Computed values

marcasite-type osmium diphosphide by B3LYP => calculated smallest direct gap 2.09 eV
wolframite indium orthoniobate by B3LYP => formation enthalpy -2.46 eV atom⁻¹
ureyite (NaCrSi$_2$O$_6$) by HSEsol => spin contribution to the Cr magnetic moment 2.41 Bohr magnetons [experiment: ordered moment 2.3 μB (for Cr)]
β-gallium mononitride by HSE06 hybrid DFT => highest vibrational frequency at Γ including longitudinal-transverse optical splitting 749 cm-1, ω$_{LO}$(Γ) 749 cm-1 [experiment: zone-centre LO phonon 742 cm⁻¹ (zincblende)]
Co2SiO4 (Pnma) by PBE+U => aggregate shear modulus 51.2 GPa, aggregate Young's modulus 136 GPa, orientation-averaged Poisson's ratio 0.324, elastic stiffness constant C$_{11}$ 173 GPa, elastic stiffness constant C$_{12}$ 88.2 GPa, elastic stiffness constant C$_{13}$ 85.0 GPa [experiment: shear modulus 62 GPa (olivine, single crystal, 298 K, Hill average of single-crystal constants, resonance), Poisson's ratio 0.317 (300 K, isotropic aggregate average, from elastic constants)]
Bi$_2$Ge$_3$O$_9$ (P6$_3$/m, #176) by optB86b-vdW => lattice parameter a 6.984 Å, unit cell dimension c 9.953 Å [experiment: a = 7.006, c = 9.786 Å (diffraction)]
tetragonal TiRh by r2SCANh => Debye temperature θ$_D$ 413 K [experiment: TiRh (phase not stated): Debye temperature 383 K (calorimetric)]
niobium(V) fluoride (C2/m, #12) by HSE06+D3 => formation enthalpy -3.15 eV atom⁻¹ [experiment: formation enthalpy -1813.8 kJ/mol (298 K)]
Sn2P2Se6 (P21/c), on the r2SCAN+rVV10 structure by QSGW with the vertex => calculated smallest direct gap 2.22 eV [experiment: band gap 1.73 eV (single crystal)]
CsCuZrS$_3$ (Cmcm, #63) by HSE06+D3 => calculated E$_{gap}$ 1.48 eV [experiment: band gap 1.42 eV (diffuse reflectance)]
kagome iron monogermanide by r2SCAN meta-GGA => lattice parameter a 4.986 Å, unit cell dimension c 4.087 Å [experiment: a = 4.997 Å (hexagonal)]
cobalt diphosphide (P2$_1$/c, #14) by vdW-DF2 => lattice parameter a 5.734 Å, b-axis lattice constant 5.724 Å, unit cell dimension c 5.784 Å, beta 113.41 deg [experiment: a = 5.55, b = 5.54, c = 5.61 Å (powder, on the paper's own axes)]
elpasolite caesium silver indium chloride by HSEsol => formation enthalpy -1.56 eV atom⁻¹
L12 FePt$_3$ (Pm$\bar{3}$m, #221) by revPBE => formation enthalpy -0.23 eV atom⁻¹ [experiment: formation enthalpy -82.6 kJ/mol (give or take 0.024)]
Tl$_2$CeP$_2$S$_7$ (P2$_1$/c, #14) by vdW-DF-cx => spin contribution to the Ce magnetic moment 0.94 Bohr magnetons
calcite (calcium carbonate) by RPBE => aggregate shear modulus 30.0 GPa, aggregate Young's modulus 77.9 GPa, orientation-averaged Poisson's ratio 0.298, elastic stiffness constant C$_{11}$ 129 GPa, elastic stiffness constant C$_{12}$ 48.1 GPa, elastic stiffness constant C$_{13}$ 42.4 GPa [experiment: shear modulus 32 GPa (295 K, Voigt-Reuss-Hill average of measured elastic constants), Young's modulus 88.3 GPa (polycrystal, 298 K, pressed powder compact, extrapolated to zero porosity, four-point beam flexure), Poisson's ratio 0.314 (calcite, 298 K, Hill average from measured single-crystal stiffnesses, ultrasonic pulse), C11 137.4 GPa (calcite, single crystal, 298 K), C12 57.9 GPa (calcite), C13 50.76 GPa (calcite, single crystal, 298 K)]
aluminium triiodide (P2$_1$/c, #14) by AM05 (remark: it relaxed far from the starting structure) => V/N 262.2 Å3/atom [experiment: volume 41.17 Å³/atom (diffraction)]
zircon-type scandium(III) phosphate (I4$_1$/amd, #141) by BLYP => V/N 11.0 Å3/atom [experiment: volume 10.50 Å³/atom (diffraction)]
Y$_5$Sn$_3$ (P6$_3$/mcm, #193) by HSE06 hybrid DFT => lattice parameter a 8.942 Å, unit cell dimension c 6.581 Å [experiment: a = 8.902, c = 6.536 Å (hexagonal, hP16)]
LiYF4 (I41/a) by r2SCAN+D4 => lattice parameter a 5.146 Å, unit cell dimension c 10.715 Å [experiment: a = 5.167, c = 10.733 Å (scheelite)]
NaVSi2O6 (C2/c) by BLYP => elastic stiffness constant C$_{33}$ 254 GPa, elastic stiffness constant C$_{44}$ 61.5 GPa, elastic stiffness constant C$_{66}$ 84.7 GPa
beta-magnesium molybdate by r2SCAN meta-GGA => atomization energy per atom 5.60 eV atom⁻¹
zinc-blende ZnSe (F-43m) by r2SCAN meta-GGA => elastic stiffness constant C$_{33}$ 90.6 GPa, elastic stiffness constant C$_{44}$ 42.4 GPa, elastic stiffness constant C$_{66}$ 42.4 GPa [experiment: C44 39.2 GPa (zinc blende)]
BaSm$_2$ZnO$_5$ (Pnma, #62) by HSE06 hybrid DFT (remark: 4f levels left out) => calculated E$_{gap}$ 4.58 eV
MnP-type NiSi (Pnma) by r2SCAN+D4 => incompressibility 185 GPa [experiment: bulk modulus 165 GPa (powder, 300 K, synchrotron X-ray diffraction in a diamond anvil cell)]
Tl3AsS4 (Pnma) by HSE06+D3 => calculated E$_{gap}$ 2.10 eV [experiment: band gap 1.8 eV]
rock-salt manganous oxide (Fm$\bar{3}$m, #225) by PET-OMATPES (a learned potential that was trained on r2SCAN), at its own relaxed structure and not DFT's => formation enthalpy -1.90 eV atom⁻¹ [experiment: formation enthalpy -385 kJ/mol (cubic, 298 K)]
terbium tetraboride (P4/mbm, #127) by LAK => incompressibility 187 GPa [experiment: bulk modulus 176.1 GPa (powder, 295 K, diamond-cell XRD to 10 GPa)]
Cs2In2(Te4O10)(TeO3)2 (P-1) by PBE0 => calculated E$_{gap}$ 5.17 eV
samarium sesquioxide (C2/m, #12), using the r²SCAN-relaxed structure by r2SCAN with independent particles and HSE06's gap, where absorption reaches 1 per μm (remark: by direct transitions alone, 0.32 eV above the indirect gap; 4f levels left out) => calculated optical bandgap 5.58 eV [experiment: Sm2O3 (B-form, C2/m): optical gap 5.04 eV (film, 298 K, UV absorption edge)]
orthorhombic LuFeO3 (Pnma), on the r2SCAN+U structure by r2SCAN+U with independent particles and HSE06's gap, where absorption reaches 1 per μm => calculated optical bandgap 3.72 eV [experiment: optical gap 2.06 eV (taking the gap as direct, at an unstated temperature, from a Tauc plot of absorbance, on a powder)]
PbBiO$_2$Cl (Cmcm, #63) by r2SCAN meta-GGA => b-axis lattice constant 12.513 Å, unit cell dimension c 5.595 Å [experiment: a = 5.627, b = 12.425, c = 5.575 Å (diffraction, on the paper's own axes)]